Simulation summary

monoclinic Ir2SnPb7 (Cm, no. 8) by DFT-r2SCAN -> ΔHf -0.02 eV atom⁻¹
monoclinic CsTaAsPO8 (Cm, no. 8) by DFT-PBEsol -> maximum zone-centre vibrational frequency of the computational cell 1203 cm-1
Sr2ScSbO6, (010)-oriented film, ≈11-Å-thick layer by DFT-r2SCAN -> EA 3.48 eV
cubic ZnO2, Cu(Zn) defect, on 1 of 16 sublattice sites by DFT-PBEsol -> calculated width of the largest electronic gap close to EF 1.639 eV, calculated energy gap between occupied and unoccupied states 0.000 eV [experiment: ZnO2 (Pa-3): band gap = 4.6 eV (nanostructure, optical absorption)]